| formula | symmetry | case | method | remark | highest phonon wavenumber at q = 0 (without LO–TO splitting) [cm-1] | measured |
|---|---|---|---|---|---|---|
| BaAs | P-6m2 | - | PET-MAD-S 1.6 (machine-learned potential) | without LO-TO splitting | 191 | - |
| Ta2MoCo8Ni | P3m1 | - | EAM (force field) | without LO-TO splitting | 422 | - |
| Li4MnNiGe2S8 | Amm2 | - | PET-OMat-S (machine-learned potential) | without LO-TO splitting | 389 | - |
| Al4CoRu2 | P4/mmm | - | DFT (PBEsol) | without LO-TO splitting | 377 | - |
| Pt3Ti3Si2Ge | P-6 | - | MACE-MPA-0 (machine-learned potential) | without LO-TO splitting | 377 | - |
| Fe2Te3 | R-3 | - | DFT (PBEsol) | without LO-TO splitting | 244 | - |
| GaV3C | Pm-3m | - | DFT (PBEsol) | without LO-TO splitting | 786 | - |
| Sn2AgNi | P21/m | - | DFT (PBEsol) | without LO-TO splitting | 185 | - |
| CS2 | P42/mnm | at 0.5 GPa | HSE06+D3 | without LO-TO splitting | 1550 | CS2 (Cmce) at ambient pressure: highest zone-centre phonon 1530 cm⁻¹ (ATR infrared) |
| Hg3Cd5S7Te | Cm | - | Stillinger-Weber (force field) | without LO-TO splitting | 367 | - |
| Ni7Au2 | P-62m | - | DFT (PBEsol) | without LO-TO splitting | 289 | - |
| K4ThO4 | C2/m | - | DFT (PBEsol) | without LO-TO splitting | 497 | - |
| AgNa2F3 | P-3m1 | - | WC | without LO-TO splitting | 361 | - |
| Zn2HgBeSe4 | R3m | - | PET-OMAD-S (machine-learned potential) | without LO-TO splitting | 516 | - |
| AuIr3Hf4 | Pm | - | SevenNet-l3i5 (machine-learned potential) | without LO-TO splitting | 144 | - |
| Nb3SnO8 | P2 | - | PET-OMat-S (machine-learned potential) | without LO-TO splitting | 702 | - |